| compound | space group | system | expt. | functional | remark | result |
|---|---|---|---|---|---|---|
| RuCoSi2 | - | (001) film, about 9 Å thick, with Ni for the outermost Ru | - | GGA-PBEsol | - | average distance from each atom to its closest neighbor 2.306 Å; thickness t measured between outermost atomic centres 7.302 Å; substituent–host nearest-neighbor distance in the film 2.278 Å |
| orthorhombic GeS | Pnma | sheet, 5 layers | GeS (Pnma): band gap = 1.6 eV (nanostructure, 60 layers, absorption edge) | HSE03 | - | calculated band gap 1.66 eV |
| orthorhombic MgZnSiO4 | Imma, orthorhombic | gold substitutional on magnesium, 1 in 4 | - | GGA-PBEsol | doubtful: the moment doesn't fit the electron count, so bands are partly filled on this k-mesh | total spin moment ms of the cell 0.574 μ_B; maximum local spin moment 0.222 μ_B |
| hexagonal Na3P | P63/mmc | Se substituting for P, 1 in 6 | - | GGA-PBE | - | calculated E_LUMO − E_HOMO 0.000 eV |
| zinc-blende GaAs | F-43m | (110) surface, 14.3 Å film | surface energy = 0.86 J/m² (zinc-blende, (110) face) | Tersoff (force field) | - | surface energy γ 0.92 J/m² |
| monoclinic NaLiSb2Se4 | Cm, monoclinic | (010)-oriented surface, 8.6 Å film | - | HSE06@PBE | - | calculated Eg (direct) 0.750 eV |
| B2 TiRu | Pm-3m | (110) surface, 13.1 Å film | - | DFT-LDA | - | mean density of states in a window of roughly ±0.2 eV centred on EF 0.652 states/eV per atom |
| monoclinic Al5In3P2As2Sb4 | Cm, monoclinic | - | - | PET-OMat-S+D3(BJ) (machine-learned potential) | - | GH 27.93 GPa; aggregate Young's modulus Y (VRH) 72.20 GPa; maximum phonon frequency at Γ (simulation cell) 379.7 cm-1; E_mix (ref. In4PAsSb2 and Al4PAsSb2, both Pm) 23.11 meV per atom |
| tetragonal AuAg9In2 | P4/mmm, tetragonal | - | - | SevenNet-l3i5 (machine-learned potential) | - | heat of formation -0.04 eV per atom |
| NaI | - | (110) film, about 11 Å thick, with Ag for the outermost Na | - | PBEsol+D3(BJ) | - | CBM depth below vacuum 4.33 eV |
| orthorhombic Cu2SeTe | Pmm2, orthorhombic | silver substitutional on copper (8-fold site), 1 in 16 | - | r2SCAN meta-GGA | doubtful: it includes the strain energy of another functional's geometry | substitution energy E_sub 0.39 eV |
| tetragonal ZrO2 | - | niobium substitutional on zirconium, 1 in 8 | - | vdW-DF | - | total spin moment ms of the cell 1 μ_B; maximum local spin moment 0.777 μ_B |
| cubic perovskite SrFeO3 | - | - | a = 3.85 Å, density = 5.488 g/cm³ (perovskite, from unit-cell volume) | GGA-PBE | - | lattice parameter a 3.861 Å; D_calc 5.524 g/cm^3; average distance from each atom to its closest neighbor 2.090 Å; mean nearest-neighbour (NN) distance of iron for a coordination number of 6 1.931 Å |
| AlAs | - | tellurium substitutional on arsenic, 1 in 16 | - | GGA-PBEsol | - | substitution energy E_sub 1.13 eV |
| monoclinic MgSn2O3 | P21/m, monoclinic | - | - | PBE0@PBE | - | calculated Eg (direct) 2.535 eV |
| orthorhombic YSc2Al2N5 | Immm, orthorhombic | - | - | PET-MAD-S 1.6 (machine-learned potential) | - | heat of formation -1.64 eV per atom |